Q: What does GFN1-xTB (tight binding) give for CSi7 (space group #215)?
A: The cell volume per atom is 18.9 Å³/atom.

Task: estimate the CHGNet 0.3.0 (machine-learned potential) result for VOF (space group #14) (uniaxial strain ∥ [001]: +1%).
Answer: cell volume per atom 10.9 Å³/atom

Task: estimate the rVV10 result for Ga2TeSe (space group P-6m2) (at 2 GPa).
Answer: cell volume per atom 26.9 Å³/atom

Q: What does GFN1-xTB (tight binding) give for ordered Sn0.5Ge0.125Si0.375 (space group #160) ((0001) biaxial strain, ε = +1%)?
A: The cell volume per atom is 28.2 Å³/atom.

Q: What does MACE-MPA-0 (machine-learned potential) give for CoNiSi4 (space group #123) (uniaxial strain ∥ [100]: -2.25%)?
A: The cell volume per atom is 13.1 Å³/atom.

Q: What does AM05 give for Cu3In2AlO6 (space group C2/m) (at 12 GPa)?
A: The cell volume per atom is 11.6 Å³/atom.

Task: estimate the PET-MAD-S 1.6 (machine-learned potential) result for spinel Co3S4 ((110) biaxial strain, ε = +1.5%).
Answer: cell volume per atom 14.3 Å³/atom
Measurements on unstrained Co3S4 (Fd-3m) find a volume of 14.84 Å³/atom (diffraction).

Q: What does DFT-PBEsol give for AgLiCl2 (space group #166) (uniaxial strain ∥ [0001]: -1%)?
A: The cell volume per atom is 18.5 Å³/atom.

Q: What does Vashishta (force field) give for beta-quartz SiO2 ((11-20) biaxial strain, ε = +1%)?
A: The cell volume per atom is 13.5 Å³/atom.
Experiment gives unstrained SiO2 (P6222) a volume of 13.23 Å³/atom (diffraction).

Q: What does DFT-PBE give for ordered In0.25Al0.75As (space group #215)?
A: The cell volume per atom is 24.9 Å³/atom.

Task: estimate the DFT-PBE result for NbMn2 (space group #194) (uniaxial strain ∥ [11-20]: -1.5%).
Answer: cell volume per atom 13.1 Å³/atom

Q: What does SevenNet-0 (machine-learned potential) give for K2TaNbO6 (space group P4/mmm) (at 10 GPa)?
A: The cell volume per atom is 12.6 Å³/atom.